DFT results

When rhombohedral ordered In₀.₅Ga₀.₅Se [R3m] is calculated with DFT-HSE06, the computed band-gap energy is 1.27 eV.

When a two-dimensional crystal of ReTe₂ is calculated with RPBE, the computed band-gap energy is 0.00 eV.

We ran DFT-PBEsol on orthorhombic Co₂NbTi [Pmm2] and found that its computed band-gap energy is 0.00 eV.

We ran GW (G0W0@PBE) on 4H-SiC [P6₃mc] ((0001) biaxial strain, ε = +3.6%) and found that its computed band-gap energy is 2.71 eV. Measurements on unstrained SiC (4H, P63mc) find a band gap of 3.26 eV (indirect).

When monoclinic NiMo₂TiSi₄ [Pm] (uniaxially strained by -3% along [100]) is calculated with DFT-PBE, the computed band-gap energy is 0.00 eV.

We ran DFT-PBEsol on orthorhombic ZnMg₂O₃ [Pmmm] (at 1.5 gigapascals) and found that its computed band-gap energy is 2.38 eV.

When Hf2SSe3 [P3m1] is calculated with DFT-HSE06, the computed band-gap energy is 0.91 eV. Experiment gives Hf2SSe3 (alloy, P-3m1) a band gap of 1.35 eV (300 K, optical absorption edge).

When WMoO6 [Imma] (+3.6% shear strain between [010] and [001]) is calculated with PBE0@PBE, the computed band-gap energy is 2.39 eV.

We ran HSE06@PBE on trigonal CaLi₂SiO₄ [P3₁21] (uniaxially strained by +2.4% along [0001]) and found that its computed band-gap energy is 6.58 eV.

We ran DFT-r2SCAN on Mg2SSe [P-4m2] (+3.6% biaxial strain in the (001) plane) and found that its computed band-gap energy is 3.35 eV.

When rhombohedral MoZr₄N₅ [R3̄m] is calculated with DFT-PBE, the computed band-gap energy is 0.00 eV.

We ran MS2 on monoclinic HfSeTe [P2/m] (uniaxially strained by +2.4% along [100]) and found that its computed band-gap energy is 0.00 eV.

We ran GW (G0W0@PBE) on macedonite (TiPbO₃) and found that its computed band-gap energy is 3.42 eV.

When a two-dimensional crystal of Bi₅SbSeTe₈ (under an in-plane biaxial strain of -2%) is calculated with HSE06@PBE, the computed band-gap energy is 1.30 eV.

We ran DFT-PBEsol on hexagonal SnCu₂Ag [P6̄m2] and found that its computed band-gap energy is 0.00 eV.

When hexagonal TiO₂ [P6₄22] ((0001) biaxial strain, ε = -3%) is calculated with MS2, the computed band-gap energy is 3.82 eV. In experiments on unstrained TiO2 (anatase, I41/amd), the band gap is 3.2 eV (bulk).

When hexagonal YCl₃ [P6₃/m] is calculated with HSE06@PBE, the computed band-gap energy is 5.45 eV.

When perovskite KZnF3 [Pm-3m] (+2% uniaxial strain along [001], other dimensions held) is calculated with GW (G0W0@PBE), the computed band-gap energy is 7.13 eV.

We ran PBE0@PBE on gamma-P₃N₅ [Imm2] ((001) biaxial strain, ε = +2.4%) and found that its computed band-gap energy is 4.80 eV. As measured, P3N5 (amorphous) has an optical gap of 5.1 eV (film, approximate value).

When Li2NiMn3O8 [R-3m] (+0.5% biaxial strain in the (0001) plane) is calculated with LDA+U (remark: not the ground state), the computed band-gap energy is 0.43 eV.

We ran HSE06@PBE on trigonal ZnPbS₂ [P3m1] (at the lattice parameters of HgZnS₂) and found that its computed band-gap energy is 0.95 eV.

When YSc3InN5 [Cmcm] is calculated with r²SCAN+rVV10, the computed band-gap energy is 0.76 eV.

We ran DFT-PBEsol on orthorhombic AlInAsP [Pmm2] (ε_biax = -3% in the (001) plane, all other strains zero) and found that its computed band-gap energy is 0.85 eV.

When tetragonal AlNi₂Hf₂ [P4/mbm] ((001) biaxial strain, ε = -0.8%) is calculated with DFT-PBE, the computed band-gap energy is 0.00 eV.